formula & space group & system & experiment & theory & remark & result \\
\hline
Mn2ZnCoGe2 & P-6m2 & - & - & LDA & - & density of states within about 0.2 eV of the Fermi level 0.653 states/eV per atom; spin polarisation near the Fermi level -2.06 %; largest spin moment on one atom 2.317 μB \\
monoclinic Co$_{2}$CuAl$_{3}$ & C2/m, monoclinic & (001)-plane biaxial strain: -3.6%, cell clamped out of plane & - & PBE & - & calculated band gap 0.0 eV \\
monoclinic Ta$_{3}$W$_{4}$Ag & Pm, monoclinic & - & - & PBE & - & shortest distance from W to its first shell of neighbours 2.703 Å; longest distance from W to its first shell of neighbours 3.317 Å \\
rhombohedral CuCoSeTe & R3m, rhombohedral & - & - & PBEsol & - & volume 17 Å³ per atom \\
hexagonal LiScS$_{2}$ & P$\bar{6}$m2, hexagonal & - & - & PET-MAD-S 1.6 (machine-learned potential) & - & formation energy -1.9 eV per atom \\
AlNbC2 & P-6m2 & - & - & MACE-MPA-0 (machine-learned potential) & - & shear modulus (Hill average) 72.49 GPa; Young's modulus (Hill average) 192.4 GPa; elastic constant C11 294.9 GPa; elastic constant C12 184.8 GPa; elastic constant C13 80.99 GPa; elastic constant C33 384.4 GPa \\
Sn$_{2}$Ge$_{2}$SeTe$_{3}$ & - & 2D sheet, under an in-plane biaxial strain of -0.8% & - & LDA & doubtful & electron affinity 3.9 eV \\
rhombohedral ScIn$_{2}$AlO$_{6}$ & R3, rhombohedral & ε_[0001] = -1%, uniaxial & - & PBE & doubtful & hole mass (harmonic mean over directions) 2.859 m_e \\
ZrSSe & - & 2D sheet & - & PBEsol & doubtful & ionization energy 5.7 eV \\
trigonal Hf$_{4}$SSe$_{7}$ & P3m1, trigonal & biaxially strained by -1% in the (0001) plane & - & rev-vdW-DF2 & - & calculated smallest direct gap 1.189 eV \\
monoclinic Ge$_{4}$S$_{5}$Se$_{3}$ & Cm, monoclinic & - & - & PBE & doubtful & density of states within about 0.4 eV of the Fermi level 0.243 states/eV per atom \\
perovskite EuTiO$_{3}$ & Pm$\bar{3}$m, cubic & at 3 GPa & EuTiO3 (Pm-3m) at ambient pressure: volume 11.91 Å³/atom (diffraction) & PBEsol & - & volume 11 Å³ per atom \\
Ag2Y & Fd-3m & on the lattice of Li2Y & - & LDA & - & mean distance to the nearest neighbour 3.011 Å; mean distance from the Ag site to its 6 nearest neighbours 2.847 Å \\
Ta$_{2}$Nb$_{2}$SSe$_{7}$ & - & 2D sheet & - & PBEsol & doubtful & work function 4.9 eV \\
trigonal MgCd$_{2}$ZnO$_{4}$ & P3m1, trigonal & biaxially strained by -1.2% in the (10$\bar{1}$0) plane & - & PBE & - & volume 15 Å³ per atom \\
orthorhombic HfTiGe$_{2}$Si$_{2}$ & F222, orthorhombic & ε_[100] = -3%, uniaxial & - & PBEsol & - & longest distance from Ge to its first shell of neighbours 2.907 Å; mean transverse strain 0.590 % \\
orthorhombic Hf$_{2}$ZrVN$_{4}$ & Pmm2, orthorhombic & - & - & r2SCAN & doubtful: it includes the strain energy of another functional's geometry & formation energy -1.8 eV per atom \\
monoclinic NbMn$_{3}$P$_{4}$O$_{16}$ & Pm, monoclinic & - & - & PBE+U & - & formation energy -2.6 eV per atom \\
C14 Laves phase NbFe2 & P63/mmc & +2.25% shear strain between [0001] and [1-100] & - & r2SCAN & - & magnetic moment 1.4 μB per atom \\
GeMoTe3 & - & sheet & - & r2SCAN & - & largest spin moment on one atom 2.574 μB \\
rhombohedral MnCdTe$_{2}$ & R3m, rhombohedral & alternating spin-up and spin-down (10$\bar{1}$1) planes & - & mBJ & - & magnetic moment 0.0 μB per atom \\
tetragonal TiCo$_{2}$Al & P4/mmm, tetragonal & - & - & r2SCAN & - & longitudinal speed of sound in a polycrystal 7.076 km/s; transverse speed of sound in a polycrystal 4.142 km/s; elastic Debye temperature 592.7 K \\
trigonal ZrTeSe & P3m1, trigonal & - & - & LDA & - & volume 26 Å³ per atom \\
hexagonal CuFe & P$\bar{6}$m2, hexagonal & biaxially strained by -2% in the (10$\bar{1}$0) plane & - & MACE-MPA-0 (machine-learned potential) & - & energy relative to the unstrained cell 6.027 meV/atom; mean in-plane stress, positive in tension -4.230 GPa \\